Computed values

| Formula | Space group | Case | measured | Method | Remark | Result |
|---|---|---|---|---|---|---|
| Sr3SbBr3 | Pm-3m, No. 221 | constrained to the Sr3AsBr3 lattice | - | HSE | - | calculated E<sub>gap</sub> 2.0 eV |
| hexagonal Cr1 Rh3 | P6<sub>3</sub>/mmc | - | - | r²SCAN | - | lowest zone-centre optic mode frequency (negative when imaginary) 99.29 1/cm |
| cubic Hf1 Si1 | Fm-3m | - | Hf1 Si1 (Pnma): volume = 16.97 Å³/atom (diffraction) | r²SCAN | - | volume 19 A^3/atom |
| O1 Zn1 | - | - | thermal conductivity = 60 W/(m K) (ceramic, 298 K, 0.5% porosity), thermal conductivity = 60 W/(m K) (wurtzite, in the basal plane), thermal conductivity = 54 W/(m K) (single crystal, along c, 300 K) | PET-OMAD-S+D3(BJ) (machine-learned potential) | - | lowest zone-centre optic mode frequency (negative when imaginary) 82.71 1/cm; directionally averaged lattice thermal conductivity κ<sub>L</sub> at 300 K 41.76 W/m·K; basal-plane (⊥ c) lattice thermal conductivity at T = 300 K 37.67 W/m·K; lattice thermal conductivity in the c direction at 300 K 49.94 W/m·K; lattice thermal conductivity (κ<sub>xx</sub> + κ<sub>yy</sub> + κ<sub>zz</sub>)/3 at 300 K with one isotope per element 46.37 W/m·K |
| hexagonal S2 Se2 Ti1 W1 | P-6m2 | - | - | r²SCAN+D3(BJ) | without LO-TO splitting | ω<sub>max</sub>(Γ) 417 1/cm |
| hexagonal MnCoGe | P63/mmc | +2.4% biaxial strain in the (10-10) plane | - | PET-OMat-S (machine-learned potential) | - | volume 13 A^3/atom |
| rhombohedral Al1 P1 S1 Zn1 | R3m | - | - | PET-OMat-S (machine-learned potential) | - | bulk modulus 74 GPa |
| rhombohedral Cd1 Pb1 Se2 | R-3m | ε_[0001] = +1%, uniaxial | - | LDA | - | calculated minimum vertical band gap 0.642 eV |
| tetragonal C2 Hf3 N2 Zr1 | P4/mmm | - | - | HSE | - | formation enthalpy -1.5 eV/atom |
| rhombohedral Ga3 V1 Zr2 | R-3m | - | - | HSE | - | C<sub>13</sub> 66.35 GPa; C<sub>33</sub> 253.2 GPa; C<sub>44</sub> 100.7 GPa; largest local magnetic moment (spin contribution) 1.961 μ_B; Voigt-Reuss-Hill Poisson ratio ν<sub>VRH</sub> 0.196; v<sub>L</sub> (polycrystal) 5.857 km/s |
| tetragonal ordered Sr<sub>0.5</sub>Ca<sub>0.5</sub>O | I4<sub>1</sub>/amd | - | - | vdW-DF-C09 | - | formation enthalpy -3.3 eV/atom |
| orthorhombic K2 Pt1 Se2 | Immm | +1.5% shear, axes [100] and [010] | - | GGA-PBEsol | - | lowest zone-centre optic mode frequency (negative when imaginary) 63.70 1/cm; average high-frequency dielectric constant 6.256; long-wavelength index of refraction (isotropic average) 2.501 |
| tetragonal Hg3 Se1 Te2 | I-4m2 | - | - | BLYP | - | calculated E<sub>gap</sub> 0.0 eV |
| rhombohedral perovskite LaCuO<sub>3</sub> | - | ε_[0001] = -1.2%, uniaxial | - | LDA | - | calculated E<sub>gap</sub> 0.0 eV |
| TaRhNi2 | P4/mmm | - | - | TM | - | formation enthalpy -0.4 eV/atom |
| orthorhombic Hf1 Ni2 Sc1 | Cmmm | - | - | PET-OMat-S (machine-learned potential) | - | volume 16 A^3/atom |
| hexagonal Ag1 Al1 Mg2 | P6<sub>3</sub>/mmc | - | - | GGA-PBEsol | - | near-Fermi-level density of states (DOS, window half-width ≈ 0.2 eV) 0.268 states/eV per atom; G<sub>VRH</sub> 36.04 GPa; Young's modulus E in the Hill approximation 91.19 GPa; C<sub>11</sub> 140.6 GPa; C<sub>12</sub> 56.65 GPa; C<sub>13</sub> 20.30 GPa |
| tetragonal Fe3 Ni1 Zr8 | P422 | - | - | PET-OMat-S (machine-learned potential) | - | lowest zone-centre optic mode frequency (negative when imaginary) 79.64 1/cm |
| CdNb2O6 | C2/m | - | - | CHGNet 0.3.0 (machine-learned potential) | - | G<sub>VRH</sub> 31.71 GPa; Young's modulus E in the Hill approximation 84.21 GPa; Voigt-Reuss-Hill Poisson ratio ν<sub>VRH</sub> 0.328; v<sub>L</sub> (polycrystal) 4.883 km/s; isotropic aggregate V<sub>S</sub> 2.471 km/s; elastic Debye temperature θ<sub>D</sub> 342.1 K |
| monoclinic Au4 Ca1 Li4 Y3 | Cm | - | - | GGA-PBEsol | - | near-Fermi-level density of states (DOS, window half-width ≈ 0.4 eV) 0.667 states/eV per atom; maximum phonon frequency at Γ (simulation cell) 414.1 1/cm; mixing energy relative to CaAuLi and YAuLi in the Imm2 structure -1.468 meV atom⁻¹ |
| rhombohedral Al3 Ir1 Ti2 | R-3m | - | - | HSE | - | C<sub>33</sub> 350.0 GPa; C<sub>44</sub> 120.0 GPa; Voigt-Reuss-Hill Poisson ratio ν<sub>VRH</sub> 0.226; v<sub>L</sub> (polycrystal) 6.784 km/s; isotropic aggregate V<sub>S</sub> 4.034 km/s; elastic Debye temperature θ<sub>D</sub> 536.1 K |
| cubic Ir1 Ta3 | Pm-3n | - | - | GGA-PBEsol | without LO-TO splitting | ω<sub>max</sub>(Γ) 274 1/cm |
| trigonal Cu2 K1 Na1 Te2 | P-3m1 | - | - | r²SCAN | - | ρ<sub>calc</sub> 4.714 g/cm3; nearest-neighbor distance averaged over all atoms 2.841 Å; cell parameter a 4.414 Å; lattice parameter c 9.277 Å; ⟨d⟩ from the Cu site to its 3 NNs 2.550 Å |
| monoclinic Al1 As3 Ga3 N1 | Pm | (001) biaxial strain, ε = -0.5% | - | GFN1-xTB (tight binding) | - | total energy per atom referenced to zero strain 0.404 meV atom⁻¹; ⟨σ<sub>∥</sub>⟩ (tension positive) -0.643 GPa |
| Cu2Au2Ag | C2/c | -0.75% biaxial strain in the (001) plane | - | EAM (force field) | without LO-TO splitting | ω<sub>max</sub>(Γ) 199 1/cm |
| pyrite-type SnO<sub>2</sub> | - | - | SnO2 (P42/mnm): volume = 11.91 Å³/atom (diffraction) | r²SCAN | - | volume 11 A^3/atom |
| monoclinic Cl1 F2 Rb1 | C2/m | - | - | r²SCAN | - | ε(0) 5 |
| trigonal O8 W2 Zr1 | P-3m1 | - | O8 W2 Zr1 (P213): optical gap = 4.0 eV (at an unstated temperature) | vdW-DF-cx+U | - | calculated E<sub>gap</sub> 3.4 eV |
| monoclinic Br2 Cs1 In1 | C2/c | - | - | r²SCAN | without LO-TO splitting | ω<sub>max</sub>(Γ) 113 1/cm |
| cubic Hf1 Pt1 Ru4 | F-43m | - | - | HSE | - | formation enthalpy 0.0 eV/atom |
| trigonal Be2 Hg1 Te6 Zn3 | P3m1 | - | - | HSE | - | m<sub>e</sub>* 0.15 m_e |
| cubic Au1 Ba4 | Pm-3m | - | - | r²SCAN | doubtful | total EPC strength λ 0.131; electron mean free path λ (300 K) 12.08 nm |